DFT results

BiCu₂Au₂Sb in I4mm, No. 107 by DFT (PBEsol) -> density ρ 12.48 g/cm^3, avg. NN distance rNN 2.704 Å, cell parameter a 4.176 Å, avg. NN distance at the Bi site (9 neighbors) 2.950 Å
ReW₃S₄Se₄ in P-6m2, No. 187 by PBE+D3(BJ) -> density ρ 8.791 g/cm^3, avg. NN distance rNN 2.457 Å, cell parameter a 3.234 Å, cell length c 24.65 Å, avg. NN distance at the W site (6 neighbors) 2.492 Å
VHfO₄ in Pmc2₁, No. 26 by DFT-LDA -> density ρ 4.846 g/cm^3, avg. NN distance rNN 1.855 Å, cell parameter a 3.810 Å, cell parameter along the b axis 9.053 Å, cell length c 5.829 Å, avg. NN distance at the V site (5 neighbors) 1.856 Å
Zr₂Mo₃C₃Sn₂ in P3m1, No. 156 by rev-vdW-DF2 -> density ρ 6.864 g/cm^3, avg. NN distance rNN 2.292 Å, cell parameter a 3.351 Å, cell length c 18.51 Å, mean radius of the first coordination shell around the zirconium site 2.872 Å
WMo in I41/amd by DFT (PBEsol) -> density ρ 14.98 g/cm^3, avg. NN distance rNN 2.721 Å, cell parameter a 6.284 Å, cell length c 6.286 Å
ScAsSe2Te in R3m by PBE+D3(BJ) -> density ρ 5.613 g/cm^3, avg. NN distance rNN 2.716 Å, cell parameter a 3.861 Å, cell length c 27.86 Å, avg. NN distance at the As site (6 neighbors) 2.762 Å
α-lithium oxide by DFT (PBE) -> density ρ 2.004 g/cm^3, avg. NN distance rNN 2.003 Å, cell parameter a 4.627 Å, avg. NN distance at the O site (8 neighbors) 2.003 Å; vs experimental value: density 2013 kg/m³ (298 K), a = 4.612 Å (diffraction)
ordered SnS₀.₅Se₀.₂₅Te₀.₂₅ in Pm, No. 6 by rev-vdW-DF2 -> density ρ 5.561 g/cm^3, avg. NN distance rNN 2.718 Å, cell parameter a 4.594 Å, cell parameter along the b axis 4.174 Å, cell length c 11.61 Å, β angle of the conventional unit cell 90.41 deg
AlGa₂N₃ in R3, No. 146 by DFT (PBEsol) -> density ρ 5.214 g/cm^3, avg. NN distance rNN 1.915 Å, cell parameter a 5.468 Å, cell length c 15.38 Å, avg. NN distance at the Ga site (4 neighbors) 1.945 Å
Al₃Ag in Cmmm, No. 65 by DFT (PBE) -> density ρ 4.656 g/cm^3, avg. NN distance rNN 2.859 Å, cell parameter a 5.719 Å, cell parameter along the b axis 8.158 Å, cell length c 2.887 Å, avg. NN distance at the Ag site (12 neighbors) 2.877 Å
Pd₆TiGe₃Si₃ in P-6m2, No. 187 by DFT (PBEsol) -> density ρ 8.253 g/cm^3, avg. NN distance rNN 2.504 Å, cell parameter a 5.406 Å, cell length c 7.858 Å, avg. NN distance at the Ti site (2 neighbors) 2.671 Å
AlTaTiC in P6₃mc, No. 186 by DFT (PBE) -> density ρ 7.847 g/cm^3, avg. NN distance rNN 2.318 Å